With r2SCAN, we obtain for a (101̄1)-oriented Ba₂AgO₂Cl surface (R3̄m, no. 166) a specific surface energy of 0.58 J m-2.

With HSE06, we obtain for Na7Lu8PdS16 (C2/m) a total magnetic moment per atom of 0.03 μB/atom.

With r2SCANh, we obtain for Ga₁₆AsN₁₅ (P3m1, no. 156) a total magnetic moment per atom of 0.00 μB/atom.

With r2SCAN+rVV10, we obtain for RuB2-type OsB₂ a total magnetic moment per atom of 0.00 μB/atom.

Calculations on a (0001)-oriented Sr₂AgO₂Br surface (R3̄m, no. 166) with r2SCAN+rVV10 (remark: may be polar) yield a specific surface energy of 1.62 J m-2.

Calculations on CeOs₂B₂ (Fddd, no. 70) (compare: elements) with LDA yield a band gap calculated within the local density approximation of 0.00 eV.

With r2SCAN+rVV10, we obtain for Ba2AuO2I (R-3m) a cell volume per atom of 28.2 Å3/atom.

Calculations on Mg₂₆ZnO₂₇ (Fm3̄m, no. 225) with r2SCAN yield a mass per unit volume of 3.75 g cm⁻³, an E_compound − E_competing phases of 3 meV per atom and a cohesive energy per atom of 5.20 eV per atom.

Calculations on Ca₁₅CoS₁₆ (I4/mmm, no. 139) with r2SCAN yield a maximum on-site magnetic moment of 2.57 μB, a net magnetization of 0.05 T and a lowest energy among non-FM spin configurations, referenced to FM of 5 meV per magnetic atom.

Calculations on HfCu₂Zn (Fm3̄m, no. 225) with r2SCAN+rVV10 yield a mass per unit volume of 10.89 g cm⁻³, an E_compound − E_competing phases of -2 meV per atom, a cohesive energy per atom of 4.38 eV per atom and a total DOS at the Fermi energy of 0.31 per eV per atom.

With r2SCAN+rVV10, we obtain for Ni (Fm3̄m, no. 225) a cell volume per atom of 10.4 Å3/atom. In experiments on it, the volume is 10.94 Å³/atom (diffraction).

Calculations on fcc Cu with r2SCAN yield a cell volume per atom of 11.4 Å3/atom. In the lab, it shows a volume of 11.58 Å³/atom (diffraction).

With r2SCAN+rVV10, we obtain for a (101̄4)-oriented Ba₂AuO₂Br surface (R3̄m, no. 166) an ionization energy of 4.13 eV.

Calculations on Sc₂Au (Pnma, no. 62) with LDA yield a modulus of elasticity in shear of 32 GPa and an E-modulus of 87 GPa.

With r2SCAN, we obtain for ordered ZnTe₀.₀₆₂₅S₀.₉₃₇₅ (I4̄3m, no. 217) a B_0 of 76 GPa.

With r2SCAN+rVV10, we obtain for La2SnTe (P4/mmm) a mass per unit volume of 6.29 g cm⁻³, an E_compound − E_competing phases of 12 meV per atom, a cohesive energy per atom of 5.04 eV per atom and a total DOS at the Fermi energy of 0.27 per eV per atom.